First-principles data

According to DFT-PBE, rhombohedral NiAl [R-3m, No. 166] has a DOS near E_F (about ±0.4 eV) of 0.513 states/eV per atom.
According to BLYP, a two-dimensional (2D) nanosheet of PbSnO2 (remark: doubtful) has an ionization potential of 3.58 eV.
According to SevenNet-l3i5 (machine-learned potential), orthorhombic ordered Hf0.5Ti0.5Si2 [Amm2, No. 38] has a lowest q = 0 optical phonon frequency ν_opt (minus sign if imaginary) of 125.2 cm-1.
According to DFT-r2SCAN, a (11-20)-oriented rhombohedral Hf3NbC4 surface [R-3m, No. 166] (8.1 Å film) has a calculated band-gap energy of 0.00 eV.
According to DFT-r2SCAN, a neutral missing As atom (VAs) (next to 1 Al and 3 Ga) in monoclinic Ga2AlAs3 [Cm, No. 8] (30-atom cell) has a total magnetization of the cell of 0.999 Bohr magnetons and a largest single-site spin moment (m_max) of 0.200 Bohr magnetons.
According to DFT-HSE06, a two-dimensional (2D) nanosheet of orthorhombic ordered W0.5Mo0.5S2 [Pmma, No. 51] (3 layers) has a calculated band-gap energy of 1.59 eV. Experiment gives W0.5Mo0.5S2 (alloy, P63/mmc) an optical gap of 1.87 eV (1 layer, reflectance contrast at room temperature).
According to PBE+D3(BJ), a two-dimensional (2D) nanosheet of monoclinic GeP [C2/m, No. 12] (2 layers) has an electron effective mass of 0.33 mₑ.
At the PET-OMAD-S (machine-learned potential) level, Ga on the Ir site (GaIr) in orthorhombic RuIr2NiSi8 [Cmmm, No. 65] (1 in 4) shows a ΔE_sub of 2.56 eV.
According to DFT-PBEsol, a (10-10)-oriented rhombohedral CoFe surface [R-3m, No. 166] (5.0 Å film) has an E_surf of 2.85 J/m².
According to DFT-PBEsol, a (11-20)-oriented trigonal InGa2As2Sb surface [P3m1, No. 156] (4.2 Å film) has an average nearest-neighbor distance ⟨d_NN⟩ of 2.485 Å, a slab thickness between the outermost nuclei of 2.853 Å and a minimum interatomic distance of 2.415 Å.
At the DFT (LDA) level, a sheet of 2H-WTe2 [P63/mmc] (2 layers) shows an energy of cleavage of 0.24 J/m².
At the HSE06@PBE level, a (1 0 1)-oriented tetragonal Bi2O2Se surface [I4/mmm, No. 139] (11.2 Å film) shows an electron affinity of 3.09 eV.